- thortveitite-type scandium pyrogermanate (space group C2/m, #12): DFT-r2SCAN lattice parameter a 6.573 angstrom, b lattice parameter 8.730 angstrom, c-axis lattice parameter 4.932 angstrom, density ρ 4.175 g/cm^3, mean distance to the closest neighbouring atom 1.809 angstrom, β angle of the conventional unit cell 102.6 °
- orthorhombic KRbAg$_2$O$_4$ (space group Amm2, #38), at 2.5 GPa: DFT-r2SCAN lattice parameter a 5.919 angstrom, b lattice parameter 3.876 angstrom, c-axis lattice parameter 12.44 angstrom, density ρ 4.703 g/cm^3, mean distance to the closest neighbouring atom 2.163 angstrom, shortest O nearest-neighbour distance 1.987 angstrom
- trigonal SnGeSi$_4$ (space group P3m1, #156), -0.8% uniaxial strain along [0001]: DFT-r2SCAN lattice parameter a 4.006 angstrom, c-axis lattice parameter 19.57 angstrom, density ρ 3.708 g/cm^3, mean distance to the closest neighbouring atom 2.403 angstrom, shortest Si nearest-neighbour distance 2.334 angstrom, longest Si–neighbour distance in the first coordination sphere 2.585 angstrom
- orthorhombic Ta$_3$P$_5$ (space group Cmcm, #63), +3% biaxial strain in the (010) plane: DFT-r2SCAN lattice parameter a 5.073 angstrom, b lattice parameter 11.21 angstrom, c-axis lattice parameter 11.10 angstrom, density ρ 7.341 g/cm^3, mean distance to the closest neighbouring atom 2.446 angstrom, shortest Ta nearest-neighbour distance 2.468 angstrom
- Cu2SnTe3 (space group Imm2), at 6 GPa: DFT-r2SCAN lattice parameter a 4.230 angstrom, b lattice parameter 12.60 angstrom, c-axis lattice parameter 5.889 angstrom, density ρ 6.652 g/cm^3, mean distance to the closest neighbouring atom 2.527 angstrom, shortest Te nearest-neighbour distance 2.487 angstrom [observed: Cu2SnTe3 (Imm2): a = 4.274, b = 12.833 Å (powder XRD, on the paper's own axes); Cu2SnTe3 (cubic, F-43m) at ambient pressure: density = 6.29 g/cm³ (X-ray density, X-ray diffraction)]
- tetragonal Sr$_2$PtH$_4$ (space group I4/mmm, #139), +2% biaxial strain in the (001) plane: DFT-HSE06 lattice parameter a 3.913 angstrom, c-axis lattice parameter 13.90 angstrom, density ρ 5.840 g/cm^3, mean distance to the closest neighbouring atom 2.100 angstrom, shortest Sr nearest-neighbour distance 2.437 angstrom, longest Sr–neighbour distance in the first coordination sphere 2.792 angstrom
- trigonal IrSF (space group P3m1, #156): r2SCAN+rVV10 lattice parameter a 3.350 angstrom, c-axis lattice parameter 4.696 angstrom, density ρ 8.849 g/cm^3, mean distance to the closest neighbouring atom 2.250 angstrom
- In2GaAsSb2 (space group P-4m2): DFT-r2SCAN lattice parameter a 4.428 angstrom, c-axis lattice parameter 18.86 angstrom, density ρ 5.551 g/cm^3, mean distance to the closest neighbouring atom 2.682 angstrom
- KNaPH (space group P3m1): DFT-r2SCAN lattice parameter a 4.961 angstrom, c-axis lattice parameter 4.314 angstrom, density ρ 1.699 g/cm^3, mean distance to the closest neighbouring atom 2.175 angstrom
- orthorhombic CoCu (space group Amm2, #38): DFT-PBEsol lattice parameter a 4.060 angstrom, b lattice parameter 7.431 angstrom, c-axis lattice parameter 4.320 angstrom
- monoclinic Sc$_2$GeTe$_4$ (space group C2/m, #12): DFT-PBEsol lattice parameter a 15.30 angstrom, b lattice parameter 4.095 angstrom, c-axis lattice parameter 7.122 angstrom, density ρ 5.578 g/cm^3, mean distance to the closest neighbouring atom 2.887 angstrom, β angle of the conventional unit cell 116.1 °
- cubic SrAuSb (space group F$\bar{4}$3m, #216): DFT-r2SCAN lattice parameter a 7.014 angstrom, density ρ 7.821 g/cm^3, mean distance to the closest neighbouring atom 3.037 angstrom, average distance d$_{avg}$ from Sb to the 4 nearest atoms 3.037 angstrom
- rhombohedral Mg$_2$SeTe (space group R$\bar{3}$m, #166), -0.8% biaxial strain in the (0001) plane: DFT-r2SCAN lattice parameter a 4.004 angstrom, c-axis lattice parameter 19.88 angstrom, density ρ 4.604 g/cm^3, mean distance to the closest neighbouring atom 2.813 angstrom, shortest Mg nearest-neighbour distance 2.781 angstrom, longest Mg–neighbour distance in the first coordination sphere 2.910 angstrom
- InAl2N3 (space group P3m1), +1% uniaxial strain along [0001]: DFT-r2SCAN lattice parameter a 3.220 angstrom, c-axis lattice parameter 8.104 angstrom, density ρ 4.809 g/cm^3, mean distance to the closest neighbouring atom 1.925 angstrom, shortest N nearest-neighbour distance 1.862 angstrom, longest N–neighbour distance in the first coordination sphere 2.193 angstrom
- tetragonal silicon carbide (space group P4$_2$/mnm, #136): DFT-r2SCAN lattice parameter a 5.287 angstrom, c-axis lattice parameter 3.075 angstrom, density ρ 3.098 g/cm^3, mean distance to the closest neighbouring atom 1.859 angstrom, shortest Si nearest-neighbour distance 1.859 angstrom, longest Si–neighbour distance in the first coordination sphere 1.906 angstrom [observed: SiC (4H, P63mc): density = 3.2 g/cm³]
- tetragonal beryllium sulfide (space group P4$_2$/mnm, #136), +1.5% biaxial strain in the (001) plane: DFT-r2SCAN lattice parameter a 6.001 angstrom, c-axis lattice parameter 3.437 angstrom, density ρ 2.204 g/cm^3, mean distance to the closest neighbouring atom 2.095 angstrom, shortest S nearest-neighbour distance 2.095 angstrom, longest S–neighbour distance in the first coordination sphere 2.156 angstrom [observed: unstrained BeS (ZnS type, F-43m): density = 2.36 g/cm³]
- orthorhombic HfRh$_2$Ga (space group Immm, #71): DFT-r2SCAN lattice parameter a 4.205 angstrom, b lattice parameter 4.208 angstrom, c-axis lattice parameter 6.910 angstrom, density ρ 12.33 g/cm^3, mean distance to the closest neighbouring atom 2.721 angstrom, average distance d$_{avg}$ from Hf to the 12 nearest atoms 2.806 angstrom
- orthorhombic arsenic pentasulfide (space group Fdd2, #43): DFT-PBEsol lattice parameter a 10.55 angstrom, b lattice parameter 22.46 angstrom, c-axis lattice parameter 6.436 angstrom, density ρ 2.703 g/cm^3, mean distance to the closest neighbouring atom 2.147 angstrom
- tetragonal Y$_2$CoNiB$_2$N$_2$ (space group P$\bar{4}$m2, #115): DFT-r2SCAN lattice parameter a 3.470 angstrom, c-axis lattice parameter 7.470 angstrom, density ρ 6.371 g/cm^3, mean distance to the closest neighbouring atom 1.854 angstrom
- orthorhombic vanadium monoboride (space group Pnma, #62): DFT-r2SCAN lattice parameter a 5.648 angstrom, b lattice parameter 2.966 angstrom, c-axis lattice parameter 4.296 angstrom, density ρ 5.700 g/cm^3, mean distance to the closest neighbouring atom 2.006 angstrom [observed: VB (orthorhombic, Cmcm): density = 5.6 g/cm³ (theoretical density)]
- rhombohedral NaScBi$_2$O$_6$ (space group R3, #146), +3% biaxial strain in the (0001) plane: DFT-r2SCAN lattice parameter a 5.772 angstrom, c-axis lattice parameter 15.01 angstrom, density ρ 6.692 g/cm^3, mean distance to the closest neighbouring atom 2.169 angstrom, shortest Bi nearest-neighbour distance 2.128 angstrom, longest Bi–neighbour distance in the first coordination sphere 2.391 angstrom
- orthorhombic lanthanum lutetium oxide (space group Pnma, #62), +1% uniaxial strain along [100]: DFT-r2SCAN lattice parameter a 6.069 angstrom, b lattice parameter 8.347 angstrom, c-axis lattice parameter 5.799 angstrom, density ρ 8.182 g/cm^3, mean distance to the closest neighbouring atom 2.240 angstrom, shortest O nearest-neighbour distance 2.203 angstrom
- LaBr2I (space group Cmcm): DFT-PBEsol lattice parameter a 4.310 angstrom, b lattice parameter 13.11 angstrom, c-axis lattice parameter 9.219 angstrom, density ρ 5.429 g/cm^3, mean distance to the closest neighbouring atom 3.078 angstrom, average distance d$_{avg}$ from I to the 2 nearest atoms 3.175 angstrom
- rhombohedral LaTlSTe (space group R3m, #160): DFT-r2SCAN lattice parameter a 4.473 angstrom, c-axis lattice parameter 23.39 angstrom, density ρ 6.182 g/cm^3, mean distance to the closest neighbouring atom 3.095 angstrom, average distance d$_{avg}$ from S to the 3 nearest atoms 2.884 angstrom
- orthorhombic titanium(III) oxide (space group Immm, #71): DFT-r2SCAN lattice parameter a 2.962 angstrom, b lattice parameter 3.943 angstrom, c-axis lattice parameter 9.000 angstrom, density ρ 4.542 g/cm^3, mean distance to the closest neighbouring atom 1.996 angstrom [observed: Ti2O3 (trigonal, R-3c): density = 4.6 g/cm³]
- tetragonal Si$_5$C (space group I$\bar{4}$m2, #119), at 10 GPa: DFT-r2SCAN lattice parameter a 3.487 angstrom, c-axis lattice parameter 15.09 angstrom, density ρ 2.760 g/cm^3, mean distance to the closest neighbouring atom 2.111 angstrom, shortest Si nearest-neighbour distance 1.989 angstrom, longest Si–neighbour distance in the first coordination sphere 2.248 angstrom
- RbK2InCl4 (space group P2/m), -0.75% biaxial strain in the (001) plane: DFT-r2SCAN lattice parameter a 7.743 angstrom, b lattice parameter 4.480 angstrom, c-axis lattice parameter 7.937 angstrom, density ρ 2.680 g/cm^3, mean distance to the closest neighbouring atom 3.161 angstrom, shortest In nearest-neighbour distance 3.220 angstrom
- Cd5SSe4 (space group I-4m2): DFT-r2SCAN lattice parameter a 4.307 angstrom, c-axis lattice parameter 30.32 angstrom, density ρ 5.373 g/cm^3, mean distance to the closest neighbouring atom 2.625 angstrom
- tetragonal Si$_3$Ge$_2$Sn (space group I$\bar{4}$m2, #119), -1.2% uniaxial strain along [001]: DFT-r2SCAN lattice parameter a 4.032 angstrom, c-axis lattice parameter 16.94 angstrom, density ρ 4.198 g/cm^3, mean distance to the closest neighbouring atom 2.433 angstrom, shortest Sn nearest-neighbour distance 2.582 angstrom, longest Sn–neighbour distance in the first coordination sphere 2.582 angstrom
- trigonal InGa$_3$Te$_2$S$_2$ (space group P3m1, #156), at 1.5 GPa: r2SCAN+D3(BJ) lattice parameter a 3.855 angstrom, c-axis lattice parameter 15.97 angstrom, density ρ 5.198 g/cm^3, mean distance to the closest neighbouring atom 2.498 angstrom, shortest S nearest-neighbour distance 2.408 angstrom, longest S–neighbour distance in the first coordination sphere 2.410 angstrom
- orthorhombic AlBP$_2$ (space group Pmn2$_1$, #31): DFT-HSE06 lattice parameter a 3.462 angstrom, b lattice parameter 6.320 angstrom, c-axis lattice parameter 5.712 angstrom, density ρ 2.650 g/cm^3, mean distance to the closest neighbouring atom 2.071 angstrom, ⟨d$_{NN}$⟩ for P 2.010 angstrom
- trigonal Sn$_3$Pt$_2$S$_8$Se$_2$ (space group P3m1, #156): r2SCAN+D3(BJ) lattice parameter a 3.643 angstrom, c-axis lattice parameter 28.50 angstrom, density ρ 5.883 g/cm^3, mean distance to the closest neighbouring atom 2.516 angstrom, shortest Pt nearest-neighbour distance 2.409 angstrom, longest Pt–neighbour distance in the first coordination sphere 2.485 angstrom